Simulation summary

compound & space group & case & expt. & theory & remark & top optical phonon [cm-1] \\
\hline
CsBeAs & P-6m2 & - & - & vdW-DF3-opt1 & without LO-TO splitting & 522 \\
CaZn2In & P4/mmm & on the lattice of CaAu2In & - & vdW-DF-cx & without LO-TO splitting & 212 \\
delta-AuSn & P63/mmc & uniaxial strain ε = +0.5% along [11-20] & - & GGA-PBEsol & doubtful: the k-mesh, or the interpolation on it, may be too coarse; without LO-TO splitting & 162 \\
Sc3InO & Pm-3m & - & - & DFT-LDA & without LO-TO splitting & 497 \\
Ca2BeN2 & I4/mmm & - & - & r2SCAN meta-GGA & without LO-TO splitting & 1235 \\
LiCdPS4 & I-4 & - & - & GGA-PBEsol & without LO-TO splitting & 546 \\
RbKZnO2 & I4mm & - & - & MACE-MPA-0 (machine-learned potential) & without LO-TO splitting & 717 \\
SrNbNO2 & I4cm & uniaxial strain ε = -1% along [110] & - & SevenNet-l3i5+D3(BJ) (machine-learned potential) & without LO-TO splitting & 892 \\
MgHfZnGa & Pmmm & - & - & r2SCAN meta-GGA & without LO-TO splitting & 298 \\
tetragonal barium tungsten oxide & - & pressurized to 1.5 GPa & BaWO4 (scheelite, I41/a) at ambient pressure: highest zone-centre phonon 926 cm⁻¹ (single crystal, 300 K, Raman scattering) & GGA-PBEsol & without LO-TO splitting & 924 \\
ZrMoSi & P-62m & - & - & GGA-PBEsol & without LO-TO splitting & 406 \\
Nb6Cu3Ag & Amm2 & -0.75% biaxial strain in the (010) plane & - & r2SCAN meta-GGA & without LO-TO splitting & 254 \\
Ni2PdGe & P4/mmm & - & - & MACE-MPA-0 (machine-learned potential) & without LO-TO splitting & 234 \\
Cs2SF4Cl2 & I4/m & - & - & r2SCAN meta-GGA & without LO-TO splitting & 488 \\
ScPt2Zn & I4/mmm & - & - & GGA-PBEsol & without LO-TO splitting & 272 \\
Li2Ga2Se3Te & C2 & - & - & GGA-PBEsol & without LO-TO splitting & 343 \\
pyrite-type MgSe2 & - & - & - & GGA-PBEsol & without LO-TO splitting & 266 \\
MgYLa2O & P4/mmm & - & - & MACE-MPA-0 (machine-learned potential) & without LO-TO splitting & 336 \\
magnesium methanide (Mg2C) & Fm-3m & +3% (001) biaxial strain, out-of-plane dimension fixed & - & r2SCAN meta-GGA & without LO-TO splitting & 386 \\
CsAuZnSe2 & Cmme & - & - & GGA-PBEsol & without LO-TO splitting & 230 \\
AuAlSe2 & R-3m & - & - & r2SCAN meta-GGA & without LO-TO splitting & 370 \\
KNdSe2 & R-3m & - & - & GGA-PBEsol & without LO-TO splitting & 168 \\
stannous iodide (SnI2) & P3m1 & sheared by +3.38% between the [0001] and [1-100] axes & - & rVV10 & without LO-TO splitting & 143 \\
CdAsS2Br & C2/m & - & - & r2SCAN+D4 & without LO-TO splitting & 366 \\
B11 TiAu & P4/nmm & +2.4% uniaxial strain along [001], other dimensions held & - & HSE06 hybrid DFT & without LO-TO splitting & 298 \\
Y2CuAu & Fm-3m & - & - & GGA-PBEsol & without LO-TO splitting & 164 \\
Sr4SbTe2Cl & I4/mmm & - & - & r2SCAN meta-GGA & without LO-TO splitting & 138 \\
V6WGe & Pm-3 & - & - & PET-OMat-S (machine-learned potential) & without LO-TO splitting & 298 \\
InAl2NAs2 & Immm & - & - & r2SCAN meta-GGA & doubtful: it relaxed to a cell whose proportions differ from the given one's by over 8%; without LO-TO splitting & 362 \\
Ga3InP3Sb & Amm2 & - & - & r2SCAN meta-GGA & without LO-TO splitting & 350 \\
BaYAgS3 & Cmcm & - & - & GGA-PBEsol & without LO-TO splitting & 290 \\
In4AsSb3 & Pmm2 & -2% biaxial strain in the (001) plane & - & GGA-PBEsol & without LO-TO splitting & 207 \\